Simulation summary

## FeV$_{2}$O$_{6}$ (space group No. 14)
r2SCAN+U results
electron density of states mass: 15 m_e
effective density of conduction states at 300 K: 1.4e+21 per cm³
distance to the next conduction band of its spin: 0.00 eV
hole mass: 29 m_e
hole density of states mass: 14 m_e
effective density of valence states at 300 K: 1.3e+21 per cm³

## Sr3MgSn3 (space group C2/m)
r²SCAN results
nearest neighbours (Mg–Sn): 2.95 Å
nearest neighbours (Sn–Sn): 2.95 Å
nearest neighbours (Sr–Sn): 3.41 Å

## Mo2Co3Rh3 (space group Pm)
r²SCAN results
mean Bader basin volume (Mo): 12.9 Å³
mean Bader basin volume (Co): 11.0 Å³
mean Bader basin volume (Rh): 15.0 Å³

## NiSiSe (space group No. 29)
r²SCAN results
hole mass (along b): 0.26 m_e
hole mass (along a): 0.38 m_e
hole mass (along c): 0.59 m_e

## TiRh$_{5}$As (space group No. 123)
r²SCAN results
bulk modulus: 227 GPa

## Ti$_{6}$NbMn$_{2}$ (space group No. 12)
r²SCAN results
states at the Fermi level: 1.05 per eV per atom

## hexagonal Ge2Sb2Te5 (space group P-3m1)
r2SCAN+rVV10 results
bulk over shear modulus: 1.40
longitudinal sound speed: 3.37 km/s
transverse sound speed: 2.04 km/s
mean sound speed: 2.25 km/s
Debye temperature: 216 K
minimum lattice thermal conductivity: 0.43 W/(m K)
observed: Ge2Sb2Te5 (P-3m1): longitudinal speed of sound = 3.3 km/s (film)

## Cs$_{2}$UO$_{2}$F$_{4}$ (space group No. 12)
r2SCAN shifted to the HSE06 gap+SOC results
refractive index at 589 nm (at 34° from c): 1.55
refractive index at 589 nm (along b): 1.57
refractive index at 589 nm (at 35° from a): 1.69

## Mg4MnS5 (space group C2/m)
GW (G0W0@r2SCAN) results
calculated least direct gap: 4.08 eV
calculated band gap with spin-orbit coupling: 3.96 eV
quasiparticle weight at valence top: 0.76
quasiparticle weight at conduction bottom: 0.81

## Tl3CaPu2Te6 (space group C2/m)
r2SCAN+rVV10 results
energy of formation: -1.0 eV/atom

## AgAu$_{2}$Sn$_{6}$ (space group No. 12)
r²SCAN results
reflectance (450 nm): 72 %
reflectance (550 nm): 73 %
reflectance (633 nm): 72 %
reflectance (650 nm): 72 %

## Ti$_{2}$V$_{3}$Al$_{3}$ (space group No. 47)
r²SCAN results
energy of formation: -0.3 eV/atom

## LaAg4Zn (space group F-43m)
r²SCAN results
reflectance (450 nm): 56 %
reflectance (550 nm): 64 %
reflectance (633 nm): 69 %
reflectance (650 nm): 68 %

## Rb$_{2}$CaHgF$_{6}$ (space group No. 225)
HSE results
calculated least direct gap: 5.68 eV
calculated band gap with spin-orbit coupling: 5.19 eV
calculated least direct gap with spin-orbit coupling: 5.54 eV

## AgScTe$_{2}$ (space group No. 113)
r2SCAN+rVV10 results
calculated least direct gap: 0.59 eV
calculated band gap with spin-orbit coupling: 0.51 eV

## Hf3Ni8Cu (space group R3m)
r²SCAN results
reflectance (450 nm): 56 %
reflectance (550 nm): 61 %
reflectance (633 nm): 65 %
reflectance (650 nm): 66 %

## KMgBO3 (space group P213)
r²SCAN results
mean Bader basin volume (K): 19.6 Å³
mean Bader basin volume (Mg): 4.8 Å³
mean Bader basin volume (B): 1.7 Å³
mean Bader basin volume (O): 17.3 Å³

## LiH$_{2}$PO$_{3}$ (lithium dihydrogen phosphite) (space group No. 33)
r²SCAN results
elastic constant (C44): 14.3 GPa
elastic constant (C55): 15.9 GPa
elastic constant (C66): 18.1 GPa

## Tl$_{2}$CdSiSe$_{4}$ (space group No. 121)
r2SCAN+rVV10 results
electron mass (in the ab plane): 0.58 m_e
electron mass (along c): 0.28 m_e

## BaSrSnGe (space group No. 38)
r²SCAN results
resistivity times mean free path along worst axis: 87.8 ×10⁻¹⁶ Ω m²

## La$_{2}$PdAl$_{6}$Si$_{4}$ (space group No. 166)
r²SCAN results
unscreened plasma energy of free electrons: 3.58 eV
least unscreened plasma energy over polarisations: 1.99 eV
lowest plasmon: 14.75 eV
sunlight absorbed by an opaque piece: 50 %
daylight through a 10 nm film: 25 %
width of hyperbolic range: 0.00 eV

## Ca2Rh4GaSn3 (space group P-4m2)
r²SCAN results
remark: metallic, and in good metals electrons carry most of the heat
bulk over shear modulus: 4.38
longitudinal sound speed: 4.33 km/s
transverse sound speed: 1.81 km/s
mean sound speed: 2.05 km/s
Debye temperature: 223 K
minimum lattice thermal conductivity: 0.59 W/(m K)

## LiAg$_{2}$PdCl$_{6}$ (space group No. 1)
r²SCAN results
electron density of states mass: 3.6 m_e
effective density of conduction states at 300 K: 1.7e+20 per cm³
distance to the next conduction band of its spin: 0.11 eV
hole mass: 7.1 m_e
hole density of states mass: 6.9 m_e
effective density of valence states at 300 K: 4.5e+20 per cm³

## C9H12LiNO3 (space group P-1)
r2SCAN+rVV10 results
hole mass (at 11° from the normal to the ac plane): 3.0 m_e
hole mass (at 5° from a): 19 m_e